compound & space group & case & method & remark & computed bandgap [eV] & experimental value \\
\hline
alpha-quartz germanium(IV) oxide & - & - & vdW-DF2 & - & 2.63 & band gap = 6.6 eV (hexagonal, quartz type) \\
α-gallium(III) fluoride & - & at the r2SCAN geometry & HISS & - & 9.11 & band gap = 9.8 eV \\
Ag2VI3O11 & Pbca & - & DFT-HSE06 & - & 2.72 & - \\
corundum-type Co₄Nb₂O₉ & - & - & HSEsol & - & 3.13 & - \\
ferroelectric tin hexathiohypodiphosphate & - & - & B3LYP & it relaxed far from the starting structure & 3.87 & - \\
dirhodium trioxide (Rh₂O₃) & #167 & at the r2SCAN geometry & G₀W₀@PBE & - & 1.28 & band gap = 1.4 eV (I) \\
Cs2HgSn3S8 & P212121 & on the r2SCAN+rVV10 structure & B3LYP & it relaxed far from the starting structure & 2.88 & band gap = 2.72 eV (orthorhombic) \\
aragonite (calcium carbonate) & - & - & r2SCANh & - & 5.92 & - \\
corundum-type Mg₄Ta₂O₉ & #165 & at the r2SCAN geometry & G₀W₀@r2SCAN, plus r2SCAN's shift by spin-orbit coupling & - & 6.88 & - \\
CdI2-type germanium(II) iodide & - & - & DFT-HSE06 & - & 2.65 & band gap = 2.59 eV (optical measurement) \\
half-Heusler TiPtSn & - & - & optB88-vdW & - & 0.79 & - \\
silver indium ditelluride (AgInTe₂) & #122 & - & r2SCAN+D3 & - & 0.59 & band gap = 0.96 eV (chalcopyrite) \\
EuO & Fm-3m & on the r2SCAN structure & HISS & - & 0.54 & band gap = 1.12 eV \\
CdSc₂S₄ thiospinel & - & at the r2SCAN geometry & HLE17 & - & 1.60 & optical gap = 2.3 eV (spinel, optical absorption) \\
aluminium antimonide (AlSb) & - & structure relaxed with r2SCAN+rVV10 & HISS & - & 1.97 & band gap = 1.6 eV (300 K) \\
Cs2Ag2TiS4 & P42/mcm & - & DFT-PBE & - & 1.61 & optical gap = 2.44 eV (at an unstated temperature, from optical measurements) \\